Computed values

| crystal | space group | system | theory | result | expt. |
|---|---|---|---|---|---|
| SbSe2 | C2/m | started as C2 | r2SCAN+D3(BJ) | density 5.671 g/cm³; mean distance to the nearest neighbour 2.523 Å; lattice constant a 16.30 Å; lattice constant b 4.057 Å; lattice constant c 12.17 Å; β of the conventional cell 125.5 ° | - |
| L21 MnCo2Si | - | +2% biaxial strain in the (111) plane | PET-OMat-S (machine-learned potential) | volume 11 Å³/atom | unstrained MnCo2Si (Fm-3m): volume 11.09 Å³/atom (diffraction) |
| Sc4BiSe3 | Pmmm | - | PET-OMat-S (machine-learned potential) | energy of formation -1.3 eV/atom | - |
| Cd4HfSiO8 | P2/m | - | PBEsol | volume 12 Å³/atom | - |